## CrNaSe2 (space group P-3m1, trigonal)
PET-OMat-S (machine-learned potential) results
bulk elastic modulus: 46 GPa

## TiVCo4 (space group F-43m)
MACE-MPA-0 (machine-learned potential) results
polycrystalline longitudinal elastic wave velocity vl: 5.734 km s⁻¹
transverse elastic wave velocity in the polycrystal: 2.840 km s⁻¹
Debye temperature from elastic wave velocities: 412.0 K

## La2O6PbTi (space group R3, rhombohedral)
GGA-PBEsol results
mean atomic volume: 15.1 Å3/atom

## LaNbCo4 (space group F-43m)
HSE results
remark: doubtful: it includes the strain energy of another functional's geometry
enthalpy of formation: 0.68 eV per atom

## InLuSc2Se8Tl4 (space group C2/m, monoclinic)
EV93 results
reflectance at 589 nm: 32.38 %
refractive index at 589 nm: 3.622
extinction coefficient κ (λ = 589 nm): 0.252
refractive index at 193 nm: 1.128
extinction coefficient κ (λ = 193 nm): 1.916

## fcc gold, +2.4% uniaxial strain along [110]
r²SCAN results
theoretical electronic band gap: 0.00 eV
experimental value: unstrained Au (Fm-3m): band gap 0 eV (a metal, no gap)

## Fe3Ni7PdPt (space group Pmmm, orthorhombic)
GGA-PBEsol results
density of states within about 0.4 eV of the Fermi energy: 0.922 states/eV per atom
near-EF spin polarization: -59.40 %
VRH shear modulus G: 103.6 GPa
VRH Young's modulus: 269.1 GPa
maximum site-projected spin moment: 3.001 μB
Poisson's ratio (Voigt–Reuss–Hill average): 0.299

## AsS2Sb2 (space group C2/m, monoclinic)
HSE06+D3 results
mean atomic volume: 24.1 Å3/atom
experimental value: volume 24.04 Å³/atom (diffraction)

## SSeV (space group Pm, monoclinic)
r2SCAN+D3(BJ) results
enthalpy of formation: -0.97 eV per atom

## CrMn2Si (space group I4/mmm, tetragonal)
SevenNet-l3i5 (machine-learned potential) results
remark: doubtful: it relaxed to a cell whose proportions differ from the given one's by over 8%
VRH shear modulus G: 74.59 GPa
VRH Young's modulus: 204.0 GPa
elastic constant C11: 371.3 GPa
elastic constant C12: 218.4 GPa
elastic constant C13: 213.8 GPa
elastic constant C33: 298.4 GPa

## Mg3ZnSTeSe2 (space group Amm2)
r²SCAN results
theoretical electronic band gap: 1.44 eV

## Ni13Pd2 (space group P-1, triclinic)
GGA-PBEsol results
net spin moment: 0.60 μB/atom

## Co4FeRu (space group Pmmm, orthorhombic)
r²SCAN results
remark: doubtful: it includes the strain energy of another functional's geometry
enthalpy of formation: 0.12 eV per atom

## Se4SnV (space group C2/m, monoclinic), on the lattice of VPtSe4
N12 results
density of states within about 0.2 eV of the Fermi energy: 0.579 states/eV per atom
near-EF spin polarization: 30.51 %
maximum site-projected spin moment: 0.608 μB

## NiTa7 (space group I4/mmm, tetragonal), at 4.5 GPa
GGA-PBEsol results
density of states within about 0.2 eV of the Fermi energy: 0.718 states/eV per atom

## TaPtGe (space group P21/m)
HSE results
mean atomic volume: 16.1 Å3/atom

## Ge2SeSn2Te3 (space group C2/m, monoclinic)
r²SCAN results
mean distance between the germanium site and the 6 closest atoms: 3.014 angstrom

## Cu3VSe4 (space group P-43m), started as P-43m
GGA-PBEsol results
theoretical min. direct gap: 1.206 eV

## ordered PbS0.25Te0.75 (space group R-3m, rhombohedral), -3% biaxial strain in the (0001) plane
PET-MAD-S 1.6 (machine-learned potential) results
E_strain: 10.11 meV per atom
half-trace of the in-plane stress tensor (compression negative): -1.643 GPa

## BiCa2O9ScSn2 (space group Cmmm, orthorhombic)
GGA-PBEsol results
strong-absorption onset (α = 10 μm⁻¹): 3.011 eV
reflectance at 589 nm: 19.16 %
refractive index at 589 nm: 2.557
extinction coefficient κ (λ = 589 nm): 0.000
refractive index at 193 nm: 2.073
extinction coefficient κ (λ = 193 nm): 1.500

## strontium iron niobate (Sr2FeNbO6) (space group C2/m, monoclinic)
r²SCAN results
remark: not the ground state; doubtful: it includes the strain energy of another functional's geometry
enthalpy of formation: -2.86 eV per atom

## PtRu9 (space group P-6m2, hexagonal), at 2.5 GPa
GFN1-xTB (tight binding) results
mean atomic volume: 14.4 Å3/atom

## C4H8N3O4As (space group P1, triclinic), at 0.5 GPa
HSE06+D3(BJ) results
theoretical electronic band gap: 4.56 eV

## MgO3Sn2 (space group Pmn2_1, orthorhombic), -1% biaxial strain in the (001) plane
r²SCAN results
mean atomic volume: 18.9 Å3/atom

## Ga4InP4Sb (space group Imm2, orthorhombic), +1% biaxial strain in the (001) plane
HSE results
largest Sb–ligand distance in the first coordination shell: 2.723 angstrom

## Sc2In2SeS5 (space group Cm)
HSE06+D3 results
mass per unit volume: 3.845 g/cm3
average nearest-neighbour interatomic distance: 2.471 angstrom
unit-cell parameter a: 19.82 angstrom
unit cell dimension b: 3.865 angstrom
lattice parameter c: 6.693 angstrom
conventional unit cell angle β: 109.7 deg

## AlCrGaInO6 (space group R3, rhombohedral), spins parallel
HSE results
net spin moment: 0.30 μB/atom

## Cr2PdB2 (space group Immm)
GGA-PBEsol results
remark: not the ground state; doubtful; without LO-TO splitting
highest Γ-point phonon frequency: 928 cm-1

## Mg4SSe2Te (space group Aem2, orthorhombic)
r²SCAN results
strong-absorption onset (α = 10 μm⁻¹): 4.341 eV
reflectance at 589 nm: 14.91 %
refractive index at 589 nm: 2.258
extinction coefficient κ (λ = 589 nm): 0.000
refractive index at 193 nm: 2.221
extinction coefficient κ (λ = 193 nm): 1.736

## MoS2Te2Zr (space group P-6m2, hexagonal), on the lattice of TiMoS2Te2
rev-vdW-DF2 results
density of states within about 0.2 eV of the Fermi energy: 0.585 states/eV per atom

## BAl3N3Sb (space group P3m1)
SCAN results
remark: doubtful: it includes the strain energy of another functional's geometry
enthalpy of formation: -0.77 eV per atom

## Ge4N8SiSn (space group I-4, tetragonal)
SCAN results
electron effective mass m*: 0.22 mₑ